{"compound": "SnSi2CGe2", "space_group": "Imm2", "system": "(010) biaxial strain, ε = -2.4%", "method": "DFT (PBE)", "distance from carbon to the furthest atom in its first coordination sphere [Å]": 1.886, "strain component in the direction normal to (010) [%]": 1.200}
{"compound": "YGaN2", "space_group": "R-3m", "method": "PET-MAD-S 1.6 (machine-learned potential)", "elastic stiffness c44 [GPa]": 70.80, "Poisson's ratio ν_H in the Hill approximation": 0.353, "longitudinal acoustic velocity (polycrystalline average) [km/s]": 6.381, "polycrystalline transverse sound velocity [km/s]": 3.042, "Debye temperature from elastic constants [K]": 445.9}
{"compound": "W2Mo2GeSi7", "space_group": "P4mm", "system": "(001) biaxial strain, ε = +2.4%", "method": "DFT (PBE)", "V/N [Å3/atom]": 14.4}
{"compound": "YAgZnP2", "space_group": "P3m1", "system": "same cell size and shape as LaAgZnP2", "method": "PET-MAD-S 1.6 (machine-learned potential)", "elastic stiffness c44 [GPa]": 23.44, "Poisson's ratio ν_H in the Hill approximation": 0.286, "longitudinal acoustic velocity (polycrystalline average) [km/s]": 4.544, "polycrystalline transverse sound velocity [km/s]": 2.487, "Debye temperature from elastic constants [K]": 299.2}
{"compound": "ordered Ge0.5Si0.5N", "space_group": "R3m", "system": "(0001) biaxial strain, ε = +1%", "method": "r2SCAN+D3(BJ)", "computed band gap [eV]": 2.00}
{"compound": "CoCuSb6", "space_group": "Pmn21", "system": "+4.5% uniaxial deformation along [010]", "method": "PBE+D3(BJ)", "V/N [Å3/atom]": 22.6}
{"compound": "tetragonal caesium superoxide", "system": "(001) biaxial strain, ε = -2%", "method": "SCAN", "V/N [Å3/atom]": 21.9, "measured": "unstrained CsO2 (I4/mmm): volume = 24.55 Å³/atom (diffraction)"}
{"compound": "Ti2VWSi8", "space_group": "C222", "system": "(001) biaxial strain, ε = -3%", "method": "r2SCAN meta-GGA", "distance from tungsten to the furthest atom in its first coordination sphere [Å]": 2.699, "strain component in the direction normal to (001) [%]": 1.118}
{"compound": "KZnSb", "space_group": "P63mc", "method": "WC", "remark": "doubtful: it includes the strain energy of another functional's geometry", "E_form [eV per atom]": -0.28}
{"compound": "YVCu2Si4", "space_group": "P4mm", "method": "DFT-LDA", "remark": "doubtful: it includes the strain energy of another functional's geometry", "E_form [eV per atom]": -0.40}
{"compound": "Ba2Ni7F18", "space_group": "P-1", "method": "PBE+U", "net magnetization [μ_B/atom]": 0.07}
{"compound": "Nd2VCrO6", "space_group": "P4/mmm", "method": "DFT (PBE)", "net magnetization [μ_B/atom]": 1.01}
{"compound": "MoCr3Si4", "space_group": "R3", "method": "r2SCAN meta-GGA", "V/N [Å3/atom]": 12.5}
{"compound": "ordered Hf0.5Zr0.5O2", "space_group": "I41/a", "system": "(001) biaxial strain, ε = +4.5%", "method": "DFT (PBEsol)", "remark": "without LO-TO splitting", "highest optical phonon frequency at Γ [1/cm]": 640}
{"compound": "ZrFe2", "space_group": "Fd-3m", "system": "same cell size and shape as ZrV2", "method": "DFT (PBEsol)", "density of electronic states g(E) within roughly 0.2 eV on either side of the Fermi level [states/eV per atom]": 0.707, "spin polarization ratio near the Fermi energy [%]": -5.91, "highest spin moment of any atom [Bohr magnetons]": 2.122, "measured": "ZrFe2 (Fd-3m): ordered moment = 2.11 μB (for Fe, leaving out a diffuse negative magnetisation, at 4.2 K, by polarised neutron diffraction, on a single crystal)"}
{"compound": "Sn4S7Se", "space_group": "P3m1", "method": "rev-vdW-DF2", "E_form [eV per atom]": -0.49}
{"compound": "Li3In2", "space_group": "R-3m", "method": "DFT-LDA", "density of electronic states g(E) within roughly 0.2 eV on either side of the Fermi level [states/eV per atom]": 0.220}
{"compound": "Fe5Co4Pt", "space_group": "P4/mmm", "method": "DFT (PBEsol)", "mass density [g/cm³]": 10.28, "nearest-neighbor distance averaged over all atoms [Å]": 2.440, "a [Å]": 2.754, "unit-cell edge length c [Å]": 15.12, "average Pt-site bond length (8 nearest neighbors) [Å]": 2.655}
{"compound": "TiTe2", "system": "sheet", "method": "r2SCAN meta-GGA", "minimum optical phonon frequency ω_min at the Γ point (imaginary modes negative) [1/cm]": 97.95}
{"compound": "HfWO5", "space_group": "Pm", "system": "+1.5% (100) biaxial strain, out-of-plane dimension fixed", "method": "SevenNet-0 (machine-learned potential)", "strain energy [meV atom⁻¹]": 6.875, "mean in-plane stress σ_∥ (positive = tensile) [GPa]": 5.058}
{"compound": "Sc2Ge2S5", "space_group": "P-3m1", "method": "GLLB-SC", "computed band gap [eV]": 1.56}
{"compound": "Ga5AlSb6", "space_group": "Cm", "method": "PET-OMat-S (machine-learned potential)", "Voigt–Reuss–Hill shear modulus [GPa]": 27.59, "VRH Young's modulus [GPa]": 68.50, "Poisson's ratio ν_H in the Hill approximation": 0.241, "calculated Vickers hardness (empirical relation) [GPa]": 4.166, "longitudinal acoustic velocity (polycrystalline average) [km/s]": 3.989, "polycrystalline transverse sound velocity [km/s]": 2.329}
{"compound": "HfMoCSi", "space_group": "R3m", "method": "revTPSS", "E_form [eV per atom]": -0.48}
{"compound": "Y2GeSiO7", "space_group": "Cm", "system": "+3% uniaxial strain along [001]", "method": "r2SCAN meta-GGA", "V/N [Å3/atom]": 13.7}